- B2 CuSc (space group Pm-3m, #221): PBE K0 88 GPa
- Ti5Mo2C3N4 (space group Imm2): PET-OMAD-S (machine-learned potential) K0 278 GPa
- AlLiCs2I6 (space group P4/mmm, #123): MACE-MPA-0 (machine-learned potential) K0 13 GPa
- Mn3Co3Si2 (space group P-4m2): PET-OMat-S (machine-learned potential) K0 127 GPa
- In3Ag5O4 (space group C2/m): MACE-MPA-0 (machine-learned potential) K0 37 GPa
- sodium thioarsenite (Na3AsS3) (space group R3c, #161): SevenNet-0 (machine-learned potential) K0 20 GPa
- AlGa2As2Sb (space group Cm, #8): PET-MAD-S 1.6 (machine-learned potential) K0 61 GPa
- GaInAsSb (space group Pmm2, #25): PBEsol K0 53 GPa
- Zr2LaRbO6 (space group P4/mmm, #123): SevenNet-l3i5 (machine-learned potential) K0 153 GPa
- GeSi2C3 (space group P63mc, #186), at the lattice parameters of SnSi2C3: PBEsol K0 128 GPa
- ZnCuSc2Si4 (space group P-4m2, #115): PET-OMAD-S (machine-learned potential) K0 96 GPa
- rhombohedral aluminum trifluoride: PBE K0 35 GPa; vs lab value: bulk modulus 53.06 GPa (powder, 295 K, diamond-anvil X-ray diffraction)
- Ni2Zr2GeSi3 (space group Pm, #6): SevenNet-l3i5 (machine-learned potential) (remark: doubtful: it relaxed to a cell whose proportions differ from the given one's by over 8%) K0 127 GPa
- Mg3Sb2 (space group P-3m1): SevenNet-l3i5+D3(BJ) (machine-learned potential) K0 47 GPa; vs lab value: bulk modulus 38 GPa (trigonal CaAl2Si2-type, 300 K, equation of state fit to powder XRD)
- AlScLa2O6 (space group Fm-3m, #225): MACE-MPA-0 (machine-learned potential) K0 179 GPa
- Mg6AgSb (space group Amm2): PET-OMat-S (machine-learned potential) K0 36 GPa